{"formula": "Sc₂S", "sg": "P-3m1, #164", "case": "on the lattice of Sc2Se", "xc": "r2SCAN", "D(E) averaged from about 0.2 eV below to about 0.2 eV above E_F [states/eV per atom]": 1.105, "mean Fermi speed [10⁵ m/s]": 2.319, "directionally averaged bare plasma frequency [eV]": 2.924, "intraband plasma energy for polarisation parallel to the basal plane [eV]": 2.831, "ħω_p,c [eV]": 3.102, "directionally averaged resistivity–mean free path product [10⁻¹⁶ Ω m²]": 15.15}
{"formula": "Ba₄Y₃LuO₁₀", "sg": "Cm, #8", "case": "-2% biaxial strain in the (010) plane", "xc": "r2SCAN", "remark": "without LO-TO splitting", "highest Γ-point phonon frequency [cm-1]": 697}
{"formula": "Hg₃ZnTe₄", "sg": "Pm, #6", "xc": "PET-OMAD-S+D3(BJ) (machine-learned potential)", "ω_max(Γ) of the simulation cell [cm-1]": 188.5}
{"formula": "WOCl₄ (tungsten(VI) oxytetrachloride)", "sg": "I4, #79", "xc": "HSEsol", "calculated band-gap energy [eV]": 2.86}
{"formula": "AgCu2PS4", "sg": "Pmn21", "case": "+2.4% uniaxial strain along [010]", "xc": "r2SCAN", "distance from copper to the furthest atom in its first coordination sphere [Å]": 2.322, "⟨ε_⊥⟩ [%]": -0.744}
{"formula": "ScPt₂In", "sg": "P6₃/mmc, #194", "xc": "PET-OMat-S (machine-learned potential)", "lowest zone-centre optic mode frequency (negative when imaginary) [cm-1]": 40.38}
{"formula": "W2PtPd3", "sg": "Pmm2", "case": "on the lattice of Nb2PtPd3", "xc": "PBEsol", "resistivity ρ at 300 K [micro-ohm cm]": 23.3}
{"formula": "WSSe", "sg": "R3m", "case": "+1% biaxial strain in the (0001) plane", "xc": "r²SCAN+D3(BJ)", "a [Å]": 3.267, "unit-cell parameter c [Å]": 18.92, "density [g/cm³]": 8.398, "mean distance to the closest neighbouring atom [Å]": 2.456, "minimum distance from W to its nearest neighbors [Å]": 2.419, "distance from tungsten to the furthest atom in its first coordination sphere [Å]": 2.532}
{"formula": "ZrSe3", "sg": "P21/m", "case": "-3% biaxial strain in the (001) plane", "xc": "GFN1-xTB (tight binding)", "volume [Å³/atom]": 21.0, "lab value": "unstrained ZrSe3 (P21/m): volume 23.89 Å³/atom (diffraction)"}
{"formula": "TaNbNi₂", "sg": "P4/mmm, #123", "xc": "rSCAN", "volume [Å³/atom]": 14.0}
{"formula": "HfIrCuIn", "sg": "F-43m, #216", "xc": "PBEsol", "volume [Å³/atom]": 16.4}
{"formula": "Hf₃Sb", "sg": "Pm-3n, #223", "xc": "PET-MAD-S 1.6 (machine-learned potential)", "enthalpy of formation [eV per atom]": -0.36}
{"formula": "MgScPtAu", "sg": "F-43m", "xc": "PET-MAD-S 1.6 (machine-learned potential)", "bulk modulus [GPa]": 100}
{"formula": "BaSrCa₃O₅", "sg": "Cm, #8", "xc": "r2SCAN", "volume [Å³/atom]": 15.9}
{"formula": "BeMgCd₂Se₄", "sg": "P-42m, #111", "xc": "r²SCAN+D3(BJ)", "enthalpy of formation [eV per atom]": -0.92}
{"formula": "LaAgPt2Tl2", "sg": "Cccm", "xc": "mBEEF", "D(E) averaged from about 0.4 eV below to about 0.4 eV above E_F [states/eV per atom]": 0.596}
{"formula": "TiMn₃Au₈", "sg": "Immm, #71", "xc": "r2SCAN", "D(E) averaged from about 0.4 eV below to about 0.4 eV above E_F [states/eV per atom]": 0.365, "spin polarization near the Fermi level [%]": 9.34, "ω_max(Γ) of the simulation cell [cm-1]": 224.0, "largest atomic spin magnetic moment [μB]": 4.292, "enthalpy of mixing ΔH_mix from the I4/mmm end members MnAu₂ and TiAu₂ [meV atom⁻¹]": 0.997}
{"formula": "RbK₂LaBr₆", "sg": "R3, #146", "xc": "r2SCAN", "remark": "doubtful", "harmonic mean of the directional hole effective masses [mₑ]": 8.183}
{"formula": "Pb₃Bi₂S₆", "sg": "R-3m, #166", "xc": "LDA", "volume [Å³/atom]": 24.9, "lab value": "Pb3Bi2S6 (Cmcm): volume 25.89 Å³/atom (diffraction)"}
{"formula": "Sc₂SnSe₄", "sg": "C2/m, #12", "xc": "BLYP", "enthalpy of formation [eV per atom]": -1.36}
{"formula": "CaC₄O₄ (calcium squarate)", "sg": "I4₁/amd, #141", "xc": "AM05", "volume [Å³/atom]": 13.7}
{"formula": "Cd2NF", "sg": "I41/amd", "xc": "LDA", "volume [Å³/atom]": 14.0}
{"formula": "Cs₂HgClBr₃", "sg": "Immm, #71", "case": "+0.5% biaxial strain in the (100) plane", "xc": "r²SCAN+rVV10+SOC", "strain energy E_s [meV atom⁻¹]": 0.215, "mean biaxial stress (tension positive) [GPa]": 0.185}
{"formula": "In₂AlN₂As", "sg": "P3m1, #156", "xc": "PET-OMat-S (machine-learned potential)", "remark": "without LO-TO splitting", "highest Γ-point phonon frequency [cm-1]": 693}
{"formula": "ferroelectric LN", "case": "+0.5% biaxial strain in the (0001) plane", "xc": "r2SCAN", "lowest zone-centre optic mode frequency (negative when imaginary) [cm-1]": 153.6, "average lattice thermal conductivity at room temperature [W m-1 K-1]": 4.080, "300 K lattice thermal conductivity (LTC) transverse to the c axis [W m-1 K-1]": 3.623, "lattice thermal conductivity parallel to c (300 K) [W m-1 K-1]": 4.993, "average κ_L at room temperature (isotopically pure) [W m-1 K-1]": 4.086, "lab value": "unstrained LiNbO3 (R3c): thermal conductivity 4.6 W/(m K), thermal conductivity 4.5 W/(m K) (single crystal, in the basal plane, 300 K), thermal conductivity 4.4 W/(m K) (single crystal, along c, 300 K)"}
{"formula": "Cd2Zn3S2Te3", "sg": "R3m", "xc": "HSE06", "a [Å]": 4.265, "unit-cell parameter c [Å]": 52.50, "density [g/cm³]": 5.228, "mean distance to the closest neighbouring atom [Å]": 2.561, "minimum distance from Zn to its nearest neighbors [Å]": 2.339, "distance from zinc to the furthest atom in its first coordination sphere [Å]": 2.646}
{"formula": "wolframite-type ScNbO4", "sg": "P2/c", "case": "-2% uniaxial strain along [001]", "xc": "r2SCAN", "lowest zone-centre optic mode frequency (negative when imaginary) [cm-1]": 141.8, "average ε_∞": 4.972, "zero-frequency electronic refractive index (directional average)": 2.230}
{"formula": "β-cristobalite silicon dioxide", "sg": "I-42d, #122", "case": "+3.6% shear strain between [110] and [001]", "xc": "BKS (force field)", "remark": "doubtful", "strain energy E_s [meV atom⁻¹]": 5.057, "τ_shear [GPa]": 2.612}
{"formula": "CoAl₃", "sg": "Cmcm, #63", "xc": "SevenNet-0 (machine-learned potential)", "remark": "without LO-TO splitting", "highest Γ-point phonon frequency [cm-1]": 365}
{"formula": "WMoRhRu", "sg": "Pmmm", "xc": "r2SCAN", "volume [Å³/atom]": 14.6}
{"formula": "BeHg2ZnTe4", "sg": "R3m", "case": "+2.4% biaxial strain in the (10-10) plane, other dimensions held", "xc": "HSE06", "calculated E_g (direct) [eV]": 0.602, "strain energy E_s [meV atom⁻¹]": 11.45, "mean biaxial stress (tension positive) [GPa]": 2.380}
{"formula": "Pd₂AuCu", "sg": "P4/mmm, #123", "xc": "OFR2", "D(E) averaged from about 0.2 eV below to about 0.2 eV above E_F [states/eV per atom]": 0.745, "mean Fermi speed [10⁵ m/s]": 4.132}